- orthorhombic As1 Cl1 Cu1 In1 (I2₁2₁2₁): PET-OMat-S (machine-learned potential) (remark: without LO-TO splitting) ω_max(Γ) 244 cm-1
- orthorhombic Al4 Cu1 W1 (Cmme): EAM (force field) (remark: doubtful: it relaxed to a cell whose proportions differ from the given one's by over 8%; without LO-TO splitting) ω_max(Γ) 280 cm-1
- cubic InP (F4̄3m), (001)-plane biaxial strain: +3%: CHGNet 0.3.0 (machine-learned potential) (remark: without LO-TO splitting) ω_max(Γ) 208 cm-1 [lab value: unstrained InP (zinc blende, F-43m): highest zone-centre phonon 305 cm⁻¹ (single crystal, 300 K, Raman scattering)]
- rhombohedral ordered Ge₀.₇₅Si₀.₂₅ (R3m), (101̄0)-plane biaxial strain: -2%: Tersoff (force field) (remark: without LO-TO splitting) ω_max(Γ) 450 cm-1
- Sn6S3Se2Te (P4/mmm): PET-MAD-S 1.6 (machine-learned potential) (remark: without LO-TO splitting) ω_max(Γ) 184 cm-1
- tetragonal Na3 O4 V1 (I4̄2m): DFT (r2SCAN) (remark: without LO-TO splitting) ω_max(Γ) 837 cm-1
- cubic O6 Sn1 Sr2 Zr1 (Fm3̄m): PET-OMat-S (machine-learned potential) (remark: without LO-TO splitting) ω_max(Γ) 800 cm-1
- trigonal B1 In1 N1 P1 (P3m1): SCAN (remark: without LO-TO splitting) ω_max(Γ) 923 cm-1